PBEsol run on Pd5Mg (space group No. 12) finished: frequency of the lowest Γ-point optical mode (negative values denote imaginary frequencies) = 106.2 cm⁻¹
r2SCAN run on CsUF6 (space group No. 148) finished: net spin moment = 0.12 Bohr magnetons per atom
r²SCAN+rVV10 run on gray As (space group R-3m), +4.5% uniaxial strain along [11-20] finished: V/N = 22.1 A^3/atom [measured: unstrained As (R-3m): volume 21.30 Å³/atom (4 K, diffraction)]
r2SCAN run on Ba3BiO (space group Pm-3m) finished: calculated bandgap = 0.00 eV
LDA run on Ni2AuSn (space group No. 38) finished: N(E) within ~0.2 eV of E_F = 0.684 states/eV per atom
SCAN+rVV10 run on SrPtPb (space group No. 194) finished: N(E) within ~0.2 eV of E_F = 0.449 states/eV per atom
PBEsol+SOC run on SrCrSi4O10 (space group P4/ncc) finished: largest local magnetic moment (spin contribution) = 3.517 μB, maximum absolute site-resolved orbital moment m_orb = 0.039 μB
LDA run on TaRhAu (space group No. 107) finished: V/N = 15.7 A^3/atom
HSE06 run on LaGdGeN2O2 (space group P3m1) finished: largest local magnetic moment (spin contribution) = 6.847 μB
SCAN run on WAs2 (space group No. 140) finished: V/N = 16.4 A^3/atom
HSEsol+SOC run on Nb4Ta3Mo2 (space group No. 164), P = 4 GPa finished: calculated bandgap = 0.00 eV
PBEsol run on K2SnH5F (space group No. 107) finished: ΔH_f = -0.50 eV atom⁻¹
PBEsol+DMFT run on Mn4Rh4CuIr3Si4 (space group No. 215) finished: largest paramagnetic-state d-shell local moment at long times = 3.686 μB, max. d-shell μ_inst = 3.817 μB
LDA run on CsCdAlP2 (space group C2/m) finished: calculated bandgap = 0.81 eV
PBEsol run on Rh5Fe (space group No. 123) (remark: not the ground state) finished: N(E) within ~0.2 eV of E_F = 1.276 states/eV per atom, spin polarization around the Fermi energy = 3.36 %, largest local magnetic moment (spin contribution) = 2.417 μB
PBEsol run on NaNbO3 (space group No. 221) (remark: doubtful) finished: harmonic average of the effective mass of holes over crystal directions = 1.600 mₑ